Simulation summary

orthorhombic MgFeTi4O10 (Amm2)
functional: r2SCAN+U
theoretical E_g: 1.48 eV

cubic La2Pt2O7 (Fd-3m)
functional: hybrid DFT (HSE06)
theoretical E_g: 2.54 eV

monoclinic Y2NiGe (P21/m)
functional: DFT (r2SCAN)
theoretical E_g: 0.00 eV

tetragonal LiCa2FeN2 (P42/mnm)
functional: hybrid DFT (HSE06)
theoretical E_g: 1.75 eV

rhombohedral InGeTe3 (R-3)
functional: hybrid DFT (HSE06)
theoretical E_g: 1.14 eV

trigonal TcFe5 (P-3m1)
functional: DFT (r2SCAN)
theoretical E_g: 0.00 eV

orthorhombic SiTe2 (Ibam)
functional: hybrid DFT (HSE06)
theoretical E_g: 0.77 eV

orthorhombic K2LiGaAs2 (Cmce)
functional: HSE06 with spin-orbit coupling
theoretical E_g: 1.48 eV

orthorhombic MgAg5 (Cmmm)
functional: revTPSS
theoretical E_g: 0.00 eV

rhombohedral CdBiAs (R3m)
functional: r2SCAN+rVV10
theoretical E_g: 0.00 eV

orthorhombic Sm2TlTe (Cmcm)
functional: hybrid DFT (HSE06)
remark: 4f levels left out
theoretical E_g: 0.00 eV

Cs2NdP5O15 (Cc)
functional: DD-r2SCANH
remark: 4f levels left out
theoretical E_g: 9.65 eV

tetragonal S4N4 (I-42m)
functional: DFT (r2SCAN)
theoretical E_g: 2.37 eV

Bi4Fe3ScO12 (C2)
functional: hybrid DFT (HSE06)
theoretical E_g: 3.47 eV

orthorhombic ordered Cd0.75Zn0.25O (Pmn21)
functional: G0W0 with spin-orbit coupling
theoretical E_g: 0.99 eV
measured: Cd0.75Zn0.25O (alloy, Fm-3m): optical gap = 2.8 eV

Nd2O2(O2) (C2/m)
functional: hybrid DFT (HSE06)
remark: 4f levels left out
theoretical E_g: 5.27 eV